Computed values

compound & space group & case & measured & method & remark & highest zone-center phonon [cm⁻¹] \\
\hline
gamma-copper(I) iodide & - & - & highest zone-centre phonon 126 cm⁻¹ (300 K, inelastic neutron scattering) & PET-OMat-S (machine-learned potential) & without LO-TO splitting & 123 \\
As1 Br1 Zn2 & R3m, rhombohedral & - & - & r2SCAN & without LO-TO splitting & 268 \\
MoSi2-type Au2Al & I4/mmm & -3% uniaxial strain along [001], other dimensions held & - & PET-OMat-S (machine-learned potential) & without LO-TO splitting & 193 \\
Al2 As1 Sb1 & R3m, rhombohedral & -1% isotropic strain within the (11$\bar{2}$0) plane & - & PET-OMAD-S (machine-learned potential) & without LO-TO splitting & 358 \\
arsenic triselenide & C2/m, monoclinic & +2% biaxial strain parallel to (100), zero out-of-plane strain & - & PBE+D3(BJ) & without LO-TO splitting & 237 \\
Al2 Co1 Rh1 & P4/mmm, tetragonal & +1.5% axial strain in the [100] direction & - & PBE & without LO-TO splitting & 367 \\
Fe2PtPd & Cmmm & - & - & EAM (force field) & without LO-TO splitting & 259 \\
calcium zirconate & P3m1, trigonal & -2% isotropic strain within the (0001) plane & - & rigid-ion Morse (force field) & without LO-TO splitting & 837 \\
mercurous bromide & I4/mmm, tetragonal & - & highest zone-centre phonon 221 cm⁻¹ (tetragonal, single crystal, 300 K, A1g mode, Raman scattering) & PET-OMAD-S+D3(BJ) (machine-learned potential) & without LO-TO splitting & 209 \\
α-GeTe & R3m & - & highest zone-centre phonon 123 cm⁻¹ (rhombohedral, A1 mode, Raman) & PET-MAD-S 1.6 (machine-learned potential) & without LO-TO splitting & 147 \\
MoSe2 & - & sheet & - & PET-OMAD-S (machine-learned potential) & without LO-TO splitting & 357 \\
Ga5P4As & I-4 & - & - & PBEsol & without LO-TO splitting & 382 \\
In2 N5 Sc3 & I4/mmm, tetragonal & +0.5% isotropic strain within the (001) plane & - & r²SCAN+D3(BJ) & without LO-TO splitting & 652 \\
Al1 Ga1 N2 & P3m1, trigonal & - & - & PBEsol & without LO-TO splitting & 699 \\
Au1 Cu4 In3 & P$\bar{6}$m2, hexagonal & - & - & PET-OMat-S (machine-learned potential) & without LO-TO splitting & 214 \\
GeSi5 & Imm2 & +3% uniaxial strain along [001] & - & CHGNet 0.3.0 (machine-learned potential) & without LO-TO splitting & 383 \\
Mg2 O3 Zn1 & I4/mmm, tetragonal & +4.5% [001]/[110] shear strain & - & PBEsol & without LO-TO splitting & 558 \\
O2 Sn1 Zn1 & P4mm, tetragonal & - & - & PBE+D3(BJ) & without LO-TO splitting & 515 \\
Al3 N1 P2 & P3m1, trigonal & - & - & PBE & without LO-TO splitting & 656 \\
Bi1 K1 O6 Sc1 Ta1 & P4mm, tetragonal & - & - & PET-OMat-S (machine-learned potential) & without LO-TO splitting & 751 \\
Hf1 S1 Se1 & R3m, rhombohedral & in the unit cell of MoSSe & - & PBE+D3(BJ) & without LO-TO splitting & 372 \\
ZrN & Fm-3m & on the lattice of TiN & - & AM05 & without LO-TO splitting & 739 \\
I1 P1 Pb1 Sr1 & - & 2D form & - & PBEsol+D3 & without LO-TO splitting & 274 \\
Mo1 Nb1 S8 W2 & Pmm2, orthorhombic & - & - & GFN1-xTB (tight binding) & without LO-TO splitting & 428 \\
Hf1 O6 Sr2 Ti1 & I4/m, tetragonal & - & - & PBEsol & without LO-TO splitting & 817 \\
N2 Nb1 S1 Y1 & P$\bar{6}$m2, hexagonal & +1% [0001] uniaxial strain, lateral dimensions fixed & - & MACE-MPA-0 (machine-learned potential) & without LO-TO splitting & 678 \\
SnGeSi4N8 & Pm & - & - & PET-OMat-S (machine-learned potential) & without LO-TO splitting & 1046 \\
Ga1 In1 Se2 & - & 2D form & - & r2SCAN & without LO-TO splitting & 269 \\
Cd1 Hg1 I4 & P$\bar{4}$m2, tetragonal & - & - & MACE-MPA-0+D3(BJ) (machine-learned potential) & without LO-TO splitting & 158 \\
Ba1 Fe1 H6 Mg1 & F$\bar{4}$3m, cubic & - & - & SevenNet-0 (machine-learned potential) & without LO-TO splitting & 1719 \\
Al2 As1 P1 & P3m1, trigonal & - & - & PBEsol & without LO-TO splitting & 456 \\
Ge1 O4 Ti1 & Cmmm, orthorhombic & - & - & PBEsol & without LO-TO splitting & 799 \\